Computed values

Al3GaS6 (R3) by MACE-MPA-0+D3(BJ) (machine-learned potential) => volume 17 Å³ per atom
Li2PdGa (F-43m) by SevenNet-l3i5 (machine-learned potential) => volume 14 Å³ per atom
ordered CdS₀.₇₅Se₀.₂₅ (P3m1, #156) by WC => calculated smallest direct gap 0.620 eV
2H-CuGaO₂ (P6₃/mmc, #194) by GGA-PBEsol (remark: doubtful) => hole mass (harmonic mean over directions) 3.354 m_e
Na2Nb3S6 (R32), +1% uniaxial strain along [0001] by GGA-PBEsol => mean transverse strain -0.147 %
Co₇Ge₃Si₃Ti₄ (R3m, #160), biaxially strained by -2% in the (0001) plane by r²SCAN => strain normal to the (0001) plane 1.191 %
ordered Ge₀.₅Sn₀.₅O₂ (Cmmm, #65) by SevenNet-l3i5+D3(BJ) (machine-learned potential) => energy of formation -1.7 eV per atom
spinel CdIn₂O₄ (Fd3̄m, #227) by GGA-PBE => mean electron mass 0.15 electron masses
PdNi5Al6 (C2/m), +1.5% biaxial strain in the (010) plane by GGA-PBEsol => calculated band gap 0.0 eV
ordered Sn₀.₁₂₅Ge₀.₈₇₅ (P3m1, #156) by GFN1-xTB (tight binding) => volume 25 Å³ per atom
marcasite FeS₂ (Pnnm, #58), biaxially strained by +2% in the (001) plane by DFT-LDA (remark: without LO-TO splitting) => top optical phonon 467 cm⁻¹ [measured: unstrained FeS2 (Pnnm): highest zone-centre phonon 455 cm⁻¹ (Raman scattering)]
AuBr (I4₁/amd, #141), under an applied pressure of 2 GPa by MACE-MPA-0 (machine-learned potential) => volume 29 Å³ per atom [measured: AuBr (I41/amd) at ambient pressure: volume 27.85 Å³/atom (diffraction)]
Ga8PAs6Sb (Pmm2) by GGA-PBEsol => lattice constant a 8.057 Å, lattice constant b 8.061 Å, lattice constant c 5.670 Å, density 5.231 g/cm³, mean distance to the nearest neighbour 2.436 Å, shortest distance from Ga to its first shell of neighbours 2.371 Å
HfZr3O8 (P-42m) by HSE06@PBE => calculated band gap 6.2 eV
Cd₂O₇Ta₂ (Fd3̄m, #227), biaxially strained by +3% in the (001) plane by GGA-PBEsol (remark: doubtful) => energy relative to the unstrained cell 19.29 meV/atom
Au3Cu3Sn5Bi (P3m1), +1.6% biaxial strain in the (0001) plane by GGA-PBEsol => volume 21 Å³ per atom
S₂V, sheet by RPBE => net moment 0.3 μB per atom
KLaO₃Pd (C2/m, #12), biaxially strained by -1.6% in the (010) plane by GGA-PBE => volume 16 Å³ per atom [measured: unstrained KLaO3Pd (C2/m): volume 15.97 Å³/atom (294 K, diffraction)]
InRuSn₄ (I4/mcm, #140) by GGA-PBE (remark: without LO-TO splitting) => top optical phonon 157 cm⁻¹
ThIr2Si2 (P4/nmm), -1.5% biaxial strain in the (001) plane by GGA-PBEsol => calculated band gap 0.0 eV [measured: unstrained ThIr2Si2 (P4/nmm): band gap 0 eV (a metal, no gap)]
NaS₂V (P3̄m1, #164) by GGA-PBE => energy of formation -1.0 eV per atom
ordered W₀.₅Mo₀.₅Se₂ (P6̄m2, #187), biaxially strained by -1% in the (0001) plane by GGA-PBEsol => calculated smallest direct gap 1.375 eV [measured: unstrained W0.5Mo0.5Se2 (alloy, P63/mmc): smallest direct gap 1.56 eV (optical absorption at room temperature)]
Br₃HgRb (Pm3̄m, #221) by GGA-PBE => volume 36 Å³ per atom
Hg₂Se₂SnTe (Imm2, #44) by WC => density of states within about 0.2 eV of the Fermi level 0.298 states/eV per atom